DFT results

crystal  symmetry  case  theory  result  lab value
CuFe  P6̄m2  ε_biax = -2% in the (101̄0) plane  PBEsol  magnetization M 1.17 μ_B/atom  unstrained CuFe (alloy, Fm-3m): saturation moment per atom = 1.162 μB (0 K, saturation magnetization)
Ni₂Al₃Ge  Fd3̄m  -  PBE  formation enthalpy -0.30 eV atom⁻¹  -
In₅Sn  C2/m  under biaxial strain of +1.5% in the (010) plane, other dimensions fixed  PBE  D(E) averaged from about 0.2 eV below to about 0.2 eV above EF 0.508 states/eV per atom; energy difference ΔE with respect to the unstrained lattice 2.938 meV per atom; average in-plane stress (tensile positive) 0.995 GPa  -
Sn₂SSe₃  -  2D form  LDA  a-axis lattice constant 7.449 Å; avg. NN distance rNN 2.631 Å; z_max − z_min of the atomic positions 3.186 Å  -